With PW91, we obtain for cubic SrF₂ in Fm3̄m (remark: doubtful: it includes the strain energy of another functional's geometry) a formation energy of -3.96 eV per atom. In the lab, it shows a formation enthalpy of -1216.3 kJ/mol (298 K). With PBEsol, we obtain for a (010) slab of iron antimonide (FeSb₂) in Pnnm (thickness t = 16.1 Å) (remark: doubtful) a calculated band gap of 0.00 eV. As measured, bulk FeSb2 (marcasite, Pnnm) has a band gap of 0.03 eV (single crystal, electrical resistivity). Calculations on a (001) slab of Ta-W compound TaW₂ in Fmmm (thickness t = 20.3 Å) with r2SCAN yield a work function of 4.92 eV. Calculations on a (101̄0) slab of Cu-Al compound Cu₂Al₃ in P3̄m1 (thickness t = 10.8 Å) with MACE-MPA-0 (machine-learned potential) yield a surface energy of 1.30 J/m². Calculations on a (010) slab of aluminum niobium oxide (AlNbO₄) in Pbcn (thickness t = 5.6 Å) with r2SCAN yield a surface energy of 0.85 J/m². With LDA, we obtain for Sn_As (site 3 of 6) in indium gallium arsenide (InGa₅As₆) in Pm (16.7% Sn doping) a calculated gap between filled and empty levels of 0.000 eV. Calculations on the (110) surface of InTe in C2/m (12.4 Å film) with WC (remark: doubtful: it includes the strain energy of another functional's geometry) yield a surface energy of 0.26 J/m². Calculations on a (111)-oriented slab of nickel arsenide (NiAs₂) (~10 Å thick) with revPBE (remark: doubtful) yield a density of states within about 0.2 eV of the Fermi level of 0.459 states/eV per atom.